Simulation summary

When ordered Mg0.2Zn0.8S in I-4, tetragonal is calculated with LDA (remark: without LO-TO splitting), the highest zone-center phonon is 376 cm-1.

When ScVO4 in P2/c, monoclinic is calculated with r²SCAN+D3(BJ)-ATM (remark: without LO-TO splitting), the highest zone-center phonon is 868 cm-1. Experimentally, ScVO4 (I41/a) has a highest zone-centre phonon of 826.1 cm⁻¹ (powder, Raman).

When ilmenite-type LiNbO3 in R-3 is calculated with r2SCAN (remark: without LO-TO splitting), the highest zone-center phonon is 789 cm-1. Measurements on it find a highest zone-centre phonon of 738 cm⁻¹ (powder, Raman scattering).

We ran r2SCAN on Sc3N2 in P-3m1, trigonal (+0.5% isotropic strain within the (0001) plane) (remark: without LO-TO splitting) and found that its highest zone-center phonon is 535 cm-1.

We ran HSE06 on PtAu5 in Cmmm, orthorhombic (remark: without LO-TO splitting) and found that its highest zone-center phonon is 152 cm-1.

When In3Te4 in R-3m, rhombohedral (-1% isotropic strain within the (0001) plane) is calculated with r²SCAN+D3(BJ) (remark: without LO-TO splitting), the highest zone-center phonon is 162 cm-1.

We ran r2SCAN on Rb2PbF2Cl2 in I4/mmm, tetragonal (remark: without LO-TO splitting) and found that its highest zone-center phonon is 199 cm-1.

When TiPtPd2 in P4/mmm, tetragonal is calculated with PBEsol (remark: without LO-TO splitting), the highest zone-center phonon is 216 cm-1.

We ran PBEsol on B4PAsSb2 in Amm2, orthorhombic (+0.75% isotropic strain within the (010) plane) (remark: without LO-TO splitting) and found that its highest zone-center phonon is 686 cm-1.

We ran GFN1-xTB (tight binding) on ordered InP0.25As0.5Sb0.25 in R3m, rhombohedral (remark: without LO-TO splitting) and found that its highest zone-center phonon is 326 cm-1.

When In2Ga3N4Sb in R3m, rhombohedral is calculated with PET-MAD-S 1.6 (machine-learned potential) (remark: without LO-TO splitting), the highest zone-center phonon is 703 cm-1.

When Cr3N in P-6m2, hexagonal is calculated with PET-OMat-S (machine-learned potential) (remark: without LO-TO splitting), the highest zone-center phonon is 558 cm-1.

When YHBr2 in P6_3/mmc, hexagonal (-2.4% isotropic strain within the (0001) plane) is calculated with PET-MAD-S 1.6+D3(BJ) (machine-learned potential) (remark: without LO-TO splitting), the highest zone-center phonon is 1283 cm-1.

We ran r2SCAN on beta1-Cu3Al in Fm-3m, cubic (+1.5% strain along [111], no Poisson relaxation) (remark: without LO-TO splitting) and found that its highest zone-center phonon is 298 cm-1.

We ran CHGNet 0.3.0 (machine-learned potential) on Co5Pd in P-3m1 (at 15 GPa) (remark: without LO-TO splitting) and found that its highest zone-center phonon is 275 cm-1.

We ran SevenNet-l3i5 (machine-learned potential) on InGa4Bi5 in I-4m2 (on the lattice of InGa4Sb5) (remark: without LO-TO splitting) and found that its highest zone-center phonon is 184 cm-1.